DFT results

formula; space group; measured; theory; bulk modulus in HSE06 [GPa]; shear modulus in HSE06 [GPa]; Young's modulus in HSE06 [GPa]
CaWO4; I41/a; bulk modulus = 74 GPa (scheelite, powder, ADXRD in diamond-anvil cell), shear modulus = 37.18 GPa (tetragonal, 295 K, Hill average of measured adiabatic single-crystal elastic constants), Young's modulus = 96 GPa; HSE06; 78; 36; 93
InYSe₃; R3m; -; HSE06+D3; 42; 21; 53